Calculated properties

Formula  Space group  observed  Theory  Result
tetragonal CsBa4Hf2Ta3O16  P4/mmm  -  r2SCAN  V/N 15 Å³ per atom
HfTi3C3N  P21/m  -  r2SCAN  magnetization M 0.0 μB/atom
orthorhombic vanadium(IV) selenide (VSe2)  Pnnm  VSe2 (1T trigonal, P-3m1): bulk modulus = 46.5 GPa (300 K, high-pressure powder x-ray diffraction)  r²SCAN+rVV10  compression modulus 78 GPa
monoclinic Ag2ZnSiO4  Pc  -  r2SCAN  density 5.97 g/cm³; energy relative to competing phases 15 meV atom⁻¹; cohesive energy 4.49 eV/atom